According to DFT-PBEsol, stishovite (SiO2) (remark: without LO-TO splitting) has a highest optical phonon frequency at Γ of 925 cm⁻¹. When SiO2 (P42/mnm) is measured, the highest zone-centre phonon is 966.2 cm⁻¹ (Raman).